DFT results

Within RPBE, skutterudite cobalt triarsenide (remark: without LO-TO splitting) is found to have a highest optical phonon frequency at Γ of 297 cm⁻¹. Within r2SCANh, chalcopyrite CGSe (structure from r2SCAN relaxation) is found to have a calculated energy gap of 1.22 eV. When it is measured, the band gap is 1.69 eV (single crystal, listed with 7.7 K photoluminescence data). Within optB88-vdW, Cd₄As₂I₃ in Pa3̄ is found to have a calculated smallest direct band-gap energy Eg,dir of 1.19 eV. spinel mercury chromium selenide was studied in rev-vdW-DF2, where its ΔEf equals -0.41 eV per atom. Within PBE, CdSiP2 in I-42d is found to have a lattice parameter a of 5.725 Å and a lattice parameter c of 10.578 Å. Experiment gives it a = 5.68, c = 10.44 Å. Within r2SCANh, dimercury dichloride (HgCl) in I4/mmm is found to have a ΔEf of -0.73 eV per atom. Experimentally, HgCl (I4/mmm) has a formation enthalpy of -264.9 kJ/mol for Hg2Cl2 (calomel, 298.15 K). Within RPBE, β-FeSe in P4/nmm is found to have a spin moment of iron of 2.38 Bohr magnetons. chalcopyrite lithium indium ditelluride (structure relaxed with r2SCAN+rVV10) was studied in QSGW, where its calculated smallest direct band-gap energy Eg,dir equals 3.11 eV. Experiment gives LiInTe2 (I-42d) a band gap of 1.5 eV (tetragonal, direct). Within B3LYP, CaSnO3 in Pnma is found to have a bulk modulus K of 157 GPa. Measurements on CaSnO3 (Pnma) find a bulk modulus of 163 GPa (GdFeO3-type perovskite, isothermal, from high-pressure compression). Within HSE06, tetragonal strontium tungsten oxide is found to have a volume of 14.8 Å3/atom. Within r2SCAN+D3, orthorhombic samarium orthochromite (remark: 4f moments left out) is found to have a spin moment of chromium of 2.33 Bohr magnetons. Within rev-vdW-DF2, claudetite I (diarsenic trioxide) is found to have a lattice parameter a of 4.545 Å, a b lattice parameter of 12.940 Å, a lattice parameter c of 6.788 Å and a lattice parameter β of 127.15 °. Measurements on it find a = 4.546, b = 13.001 Å (X-ray diffraction, on the paper's own axes). Lu5Si3 in P63/mcm was studied in LAK, where its volume equals 22.6 Å3/atom. When it is measured, the volume is 22.35 Å³/atom (diffraction). Within OFR2, hexagonal Laves phase zirconium dialuminide is found to have a lattice parameter a of 5.263 Å and a lattice parameter c of 8.701 Å. In the lab, ZrAl2 (P63/mmc) shows a = 5.282, c = 8.748 Å (Zn2Mg type). Within HSE06+D3, CeSi in Pnma is found to have a magnetization M of 0.73 μ_B/atom. Experimentally, it has a saturation moment per atom of 0.875 μB (orthorhombic FeB-type, single crystal). cubic perovskite barium metastannate (structure from r2SCAN relaxation) was studied in HISS, where its calculated energy gap equals 3.60 eV. In the lab, it shows a band gap of 3.1 eV (perovskite).